Calculated properties

r2SCAN+rVV10 run on CsPdPtS3 (C2/m), (001) facet finished: ionization energy = 3.22 eV
r2SCAN+rVV10 run on Na2ZrN2 (P-3m1) finished: net moment = 0.00 μB/atom
DFT (PBE) run on LaYRu4 (P-3m1) finished: energy of formation = -0.20 eV/atom
DFT (PBEsol) run on L12 ZrPt3 (Pm-3m) finished: volume = 16.0 Å³/atom; vs expt.: volume 15.88 Å³/atom (diffraction)
PBEsol run on GaN: GaN with 1 C and 3 F added, in charge state −1, structure 375795 finished: energy from the start = 0.20 eV
r2SCAN+U run on ZnMnO3 (R-3) finished: density = 5.72 g/cm³, energy above competing phases = 8 meV/atom
r2SCAN+rVV10 run on RbLaPt4 (F-43m) finished: volume = 19.8 Å³/atom
DFT (r2SCAN) run on LaPd2Si (Pnma), (101) facet finished: surface energy = 1.11 J/m2